At the DFT (LDA) level, molybdenum diiodide (MoI2) (space group Cmce) shows a calculated band gap of 1.7 eV.
According to vdW-DF-cx, chalcopyrite copper indium sulfide (space group I-42d) has a calculated band gap of 0.0 eV. Experimentally, CuInS2 (I-42d) has a band gap of 1.5 eV (optical absorption and thermoreflectance).
At the hybrid DFT (HSE06) level, Ba2NiWO6 (space group Fm-3m) shows a calculated band gap of 4.6 eV. When Ba2NiWO6 (Fm-3m) is measured, the band gap is 3.2 eV (powder, UV-visible diffuse reflectance).
At the PBE+D3 level, wolframite-type indium niobate shows a calculated band gap of 3.2 eV.
At the DFT (r2SCAN) level, cubic barium tin oxide (space group Pm-3m) shows a calculated band gap of 1.5 eV. Experiment gives BaSnO3 (Pm-3m) a band gap of 3.0 eV (perovskite, approximate).
According to HSE06+D3, zirconium germanate (ZrGeO4) (space group I4_1/a) has a calculated band gap of 5.9 eV.
According to DFT (r2SCAN), inyoite (CaB3O3(OH)5·4H2O) has a calculated band gap of 5.6 eV.
According to vdW-DF3-opt2, SeO2 (space group P42/mbc) has a calculated band gap of 3.3 eV.
According to LAK, CsB3O5 (space group P212121) (on the r2SCAN structure) has a calculated band gap of 5.9 eV. As measured, it has an optical gap of 7.42 eV (absorption edge).
At the DFT-PBEsol level, orthorhombic dicalcium germanide shows a calculated band gap of 0.2 eV.
According to PBEsol-1/2, chalcopyrite silver aluminium sulfide (at the r²SCAN equilibrium geometry) has a calculated band gap of 3.5 eV. As measured, AgAlS2 (I-42d) has a band gap of 3.13 eV (chalcopyrite).
At the HSEsol level, lanthanum oxysulfate (La2O2(SO4)) (space group C2/c) shows a calculated band gap of 6.8 eV. In experiments on La2O2(SO4) (C2/c), the band gap is 5.3 eV (monoclinic).
At the G0W0@HSE06 level, Nd10OSe14 (space group I4_1/acd) (after r2SCAN+rVV10 structural relaxation) (remark: 4f levels left out) shows a calculated band gap of 2.8 eV.
According to hybrid DFT (HSE06), Ag5IO6 (space group R-3c) has a calculated band gap of 1.1 eV. In the lab, it shows a band gap of 1.4 eV (optical).
At the hybrid DFT (HSE06) level, zabuyelite (lithium carbonate) (space group C2/c) shows a calculated band gap of 7.3 eV. When it is measured, the optical gap is 7.5 eV (roughly, between 7.1 and 7.6 eV by the onset's assumed shape, at 295 K, by reflection electron energy loss spectroscopy).
At the an optimally tuned hybrid with spin-orbit coupling level, Ba5In4Te4S7 (space group Imm2) (after r2SCAN+rVV10 structural relaxation) shows a calculated band gap of 2.5 eV. Measurements on it find a band gap of 2.13 eV (optical absorption edge).
At the DD-RSH-CAM with spin-orbit coupling level, orthorhombic silver niobium oxide (space group Pbcm) (at the r²SCAN equilibrium geometry) shows a calculated band gap of 3.9 eV. Experimentally, it has a band gap of 2.8 eV (polycrystal, UV-vis absorption).
According to HSEsol, CuFeS2 (space group I-42d) has a calculated band gap of 1.5 eV. In the lab, CuFeS2 (I-42d) shows a band gap of 0.53 eV.
According to LAK, NaB15 (space group Imma) (at the r²SCAN equilibrium geometry) has a calculated band gap of 0.0 eV.
At the r2SCANh level, K2Mn(SO4)2·2H2O (space group P-1) (after r2SCAN+U structural relaxation) shows a calculated band gap of 5.4 eV.
At the HISS level, orthorhombic SiSe2 (space group Ibam) (on the r2SCAN+rVV10 structure) shows a calculated band gap of 3.0 eV. Experimentally, SiSe2 (phase not stated) has a band gap of 2.4 eV.
At the B3LYP level, chalcopyrite zinc silicon arsenide shows a calculated band gap of 1.9 eV. Experiment gives it a band gap of 1.7 eV (chalcopyrite, 298 K).
At the hybrid DFT (HSE06) level, gallium trifluoride (GaF3) (space group R-3c) shows a calculated band gap of 7.5 eV. When it is measured, the band gap is 9.8 eV.
At the BLYP level, rock-salt sodium hydride shows a calculated band gap of 4.0 eV.
At the revPBE+D3 level, CsTbCdSe3 (space group Cmcm) (remark: 4f levels left out) shows a calculated band gap of 2.2 eV. In experiments on CsTbCdSe3 (Cmcm), the band gap is 2.6 eV (single crystal, (001) face).
According to optB86b-vdW, double perovskite Cs2NaFeCl6 (space group Fm-3m) has a calculated band gap of 0.8 eV. When it is measured, the band gap is 2.07 eV.
According to G0W0@r2SCAN, plus r2SCAN's shift by spin-orbit coupling, zinc-blende gallium(III) arsenide (at the r²SCAN equilibrium geometry) has a calculated band gap of 1.4 eV. Experiment gives it a band gap of 1.43 eV (bulk).
According to r2SCAN+rVV10, corrected for spin-orbit coupling, Ba2CuTeO6 (space group C2/m) has a calculated band gap of 1.1 eV.
At the TASK level, CsYHgSe3 (space group Cmcm) (after r2SCAN+rVV10 structural relaxation) shows a calculated band gap of 2.5 eV. In the lab, it shows a band gap of 2.54 eV (orthorhombic, single crystal, (001) face, measured on (001) crystal face).
According to DD-RSH-CAM with spin-orbit coupling, cubic gallium antimonide (after r2SCAN+rVV10 structural relaxation) has a calculated band gap of 0.8 eV. Measurements on GaSb (F-43m) find a band gap of 0.68 eV (300 K).
At the DFT (r2SCAN) level, hashemite (barium chromate) shows a calculated band gap of 3.2 eV. Measurements on BaCrO4 (Pnma) find a band gap of 2.6 eV.
According to DFT (r2SCAN), chalcostibite copper antimony disulfide has a calculated band gap of 1.0 eV. As measured, it has an optical gap of 1.4 eV (taken as an indirect edge, at an unstated temperature, by diffuse reflectance, on a powder).